First-principles data

DFT-PBE predicts that In₂GaAlAs₄ (Pmm2, No. 25) (same cell size and shape as In₂GaAlSb₄) (remark: without LO-TO splitting) has an ω_max(Γ) of 247 cm-1.
MACE-MPA-0 (machine-learned potential) predicts that MnHgSSe (P3m1, No. 156) has an atomic volume of 26.7 A^3/atom.
WC predicts that NiZrF₆ (Fm-3m, No. 225) has an atomic volume of 15.8 A^3/atom.
PBE+D3(BJ) gives lithium hydroxide (P4/nmm, No. 129) ((001) biaxial strain, ε_∥ = +2%, ε_⊥ = 0) (remark: without LO-TO splitting) an ω_max(Γ) of 3773 cm-1. In the lab, unstrained LiOH (P4/nmm) shows a highest zone-centre phonon of 3678 cm⁻¹ (powder, infrared absorption).